DFT results

HSEsol run on RuB [P63/mmc] finished: average volume per atom = 9.8 A^3/atom
HSE06 hybrid DFT run on Fe8Sb3As [I4mm] finished: average volume per atom = 16.3 A^3/atom
rVV10 run on Bi3SbSe2Te4 [R3m], uniaxial strain ε = -1.5% along [1-100] finished: average volume per atom = 33.2 A^3/atom
HSE06 hybrid DFT run on LaRu2Si2N [I4/mmm], -1.5% uniaxial strain along [110] finished: average volume per atom = 15.7 A^3/atom
DFT (PBEsol) run on Al4NP3 [Amm2], at 8 gigapascals finished: average volume per atom = 16.3 A^3/atom
r2SCAN+SOC run on Sc3Zn2Sn [P4/mmm] finished: average volume per atom = 19.8 A^3/atom
r2SCAN meta-GGA run on In7As2Sb5 [R3m] finished: average volume per atom = 33.3 A^3/atom
r2SCAN meta-GGA run on SnGe [P3m1], at 1.5 GPa finished: average volume per atom = 28.3 A^3/atom
HSE06 hybrid DFT run on B1 zinc monoxide, uniaxial strain ε = +1% along [001] finished: average volume per atom = 9.8 A^3/atom; vs experiment: unstrained ZnO (P63mc): volume = 11.90 Å³/atom (293 K, diffraction)
r2SCAN+D3(BJ)-ATM run on BaHSCl [P63mc] finished: average volume per atom = 25.5 A^3/atom
HISS run on Li2AuIn [F-43m] finished: average volume per atom = 17.0 A^3/atom; vs experiment: volume = 16.90 Å³/atom (diffraction)
SevenNet-0 (machine-learned potential) run on Au3RhHf2 [P4mm] finished: average volume per atom = 18.1 A^3/atom
PET-MAD-S 1.6 (machine-learned potential) run on CaCP2 [R-3m] finished: average volume per atom = 26.8 A^3/atom
AM05 run on TaSiCSn [R3m] finished: average volume per atom = 16.9 A^3/atom
HSE06 hybrid DFT run on Co2RuScC [P4/mmm] (remark: doubtful) finished: average volume per atom = 12.1 A^3/atom
SevenNet-0 (machine-learned potential) run on SnCu6Ge [P-6m2] finished: average volume per atom = 13.7 A^3/atom